Calculated properties

Q: What does LDA give for rhombohedral CO2 (space group R-3m, #166)?
A: The cell volume per atom is 12 Å3/atom.
In the lab, CO2 (Pa-3) shows a volume of 14.82 Å³/atom (150 K, diffraction).